DFT results

Compound, Space group, System, Theory, Remark, Result, measured
Zr3TiSe8, Pmm2, "sheet, 2 layers", vdW-DF-C09, doubtful, electron affinity χ 5.5 eV, -
Ag3Sn, -, "(100) slab, roughly 7 Å in thickness, outermost Ag sites occupied by Cu", DFT (PBE), -, calculated band-gap energy 0.0 eV, -
Ti2GaAl, No. 47, -, DFT (PBE), -, lattice constant a 2.825 angstrom; lattice parameter b 4.030 angstrom; lattice constant c 5.627 angstrom; ρ_calc 4.989 g/cc; mean nearest-neighbor separation 2.810 angstrom; shortest nearest-neighbor distance 2.806 angstrom, -
half-Heusler NiMnSb, No. 216, "Ga_Sb defect, substituted fraction x = 1/8", DFT (PBEsol), -, lattice constant a 5.776 angstrom; average nearest-neighbor distance at the 4-coordinate dopant site 2.476 angstrom; relative variation of the volume per atom -2.279 %, -
Al5GaNP2As3, No. 8, -, HSE06@PBE, -, calculated widest gap in the density of states around EF 0.686 eV; calculated HOMO-LUMO gap 0.686 eV, -
AsPTe3, -, "Te_P^{0} defect in a sheet, 30-atom supercell", DFT (PBE), -, E_vac − EF 3.9 eV, -
TiSi2 (titanium disilicide), -, "(001) slab, thickness ≈ 9 Å", PW91, -, E_vac − EF 3.7 eV, -
TiCoBi, F-43m, "(110) surface, 6.3 Å film", LAK, doubtful: it includes the strain energy of another functional's geometry, surface energy γ 1.3 J/m², -
K2Sb2ZrS6, No. 147, "S_Sb^{0} defect, 33-site supercell, all Δμ = 0 relative to the elemental phases", DFT (PBEsol), -, ΔEf 2.3 eV, -
In4Te3 (tetraindium tritelluride), No. 166, "V_Te^{0} defect (site 2 of 2), 28-atom supercell", DFT (PBEsol), -, average nearest-neighbor outward relaxation at the defect site -0.251 angstrom; greatest distance moved by any host atom 0.543 angstrom, -
TiCrSe2, P-3m1, -, PET-OMat-S (machine-learned potential), -, heat of formation -0.7 eV/atom, -
Pt3SeS5, No. 156, -, DFT-LDA, -, density of states within about 0.4 eV of the Fermi energy 0.155 states/eV per atom, -
Ga2SeS, No. 187, "Zn_Ga defect (next to 1 Ga and 3 Se), substituted fraction x = 1/16", PBE+D3(BJ), -, lattice constant a 3.714 angstrom; lattice constant c 15.45 angstrom; average nearest-neighbor distance at the 4-coordinate dopant site 2.425 angstrom; relative variation of the volume per atom -0.738 %, -
calcite-type GaBO3, R-3c, "Sn substituting for Ga, 1 in 8", r2SCAN meta-GGA, -, lattice constant a 4.617 angstrom; lattice constant c 14.51 angstrom; average nearest-neighbor distance at the 6-coordinate dopant site 2.196 angstrom; relative variation of the volume per atom 4.211 %, -
hexagonal zinc monosulfide(11-20) surface, -, d_slab = 7.7 Å, DFT (PBE), -, surface energy γ 0.4 J/m², -
YAuGe, No. 36, "Hf_Y defect, substituted fraction x = 1/8", r2SCAN+SOC, doubtful: it includes the strain energy of another functional's geometry, energy of substitution 2.1 eV, -
CsCl-type MnRh(110) surface, -, d_slab = 8.5 Å, DFT (PBEsol), -, total magnetic moment per atom 2.0 μ_B/atom, -
NbSe2 (niobium(IV) selenide), No. 166, -, r2SCAN+rVV10, -, density of states within about 0.2 eV of the Fermi energy 0.557 states/eV per atom; mean magnitude of the group velocity on the Fermi surface 4.976 10⁵ m/s, -
MnTe2 (manganese ditelluride), -, "(001) slab, roughly 8 Å in thickness, outermost Mn sites occupied by Cr", r2SCAN meta-GGA, -, E_vac − EF 5.1 eV, -
Ge2SiN4, P21/m, "(010) surface, 4.6 Å film", DFT (PBE), -, mean nearest-neighbor separation 1.742 angstrom; slab thickness between the outermost nuclei 3.736 angstrom; shortest nearest-neighbor distance 1.630 angstrom, -
Ga2AlPSb2(11-20) surface, No. 156, d_slab = 4.2 Å, DFT (PBE), -, ionization potential 5.0 eV, -
Ti3CN2, P-3m1, "B substituting for N, 25% B", r2SCAN meta-GGA, -, lattice constant a 3.034 angstrom; lattice constant c 7.521 angstrom; average nearest-neighbor distance at the 6-coordinate dopant site 2.221 angstrom; relative variation of the volume per atom 3.097 %, -
Ru3Ga(0001) surface, No. 194, d_slab = 6.5 Å, DFT (PBE), -, mean nearest-neighbor separation 2.626 angstrom; slab thickness between the outermost nuclei 4.843 angstrom; shortest nearest-neighbor distance 2.592 angstrom, -
MnZnOTe(11-20) surface, No. 156, d_slab = 5.9 Å, LDA+U, -, ionization potential 5.4 eV, -
TlGaPAs(11-20) surface, No. 160, d_slab = 6.2 Å, HSE06 hybrid DFT, -, ionization potential 5.4 eV, -
B3 zinc monoxide, -, -, SevenNet-0+D3(BJ) (machine-learned potential), -, heat of formation -1.5 eV/atom, "ZnO (zincite, P63mc): formation enthalpy = -348.3 kJ/mol, or -1.805 eV/atom (298 K)"
HgIn, R-3m, "Si substituting for In, under +2.4% of biaxial strain in the (0001) plane, 6.25% Si", r2SCAN meta-GGA, -, density of states within about 0.4 eV of the Fermi energy 0.409 states/eV per atom, -
stannite Cu2HgSnSe4, No. 121, "Se_Sn^{0} defect, 32-atom supercell", DFT (PBEsol), -, average nearest-neighbor outward relaxation at the defect site 0.023 angstrom; greatest distance moved by any host atom 0.108 angstrom, -
Mg2SSe, No. 119, -, DFT (PBE), -, lattice constant a 8.260 angstrom; lattice constant c 11.69 angstrom, -
LaAu, -, "(110) film, about 10 Å thick", DFT (PBEsol), -, lattice constant a 3.715 angstrom; lattice parameter b 5.254 angstrom; mean nearest-neighbor separation 3.053 angstrom; thickness between the outermost atoms 8.068 angstrom, -
MoGeSi, I4mm, "(100) surface, 11.5 Å film", DFT (PBE), -, density of states within about 0.2 eV of the Fermi energy 0.602 states/eV per atom, -
YTaO4 (yttrium orthotantalate), No. 4, -, HSE06@PBE, -, calculated smallest valence-to-conduction band gap at the same k-point 5.282 eV, "YTaO4 (C2/c): optical gap = 5.0 eV (single crystal, absorption edge from Tauc plots of polarized transmittance)"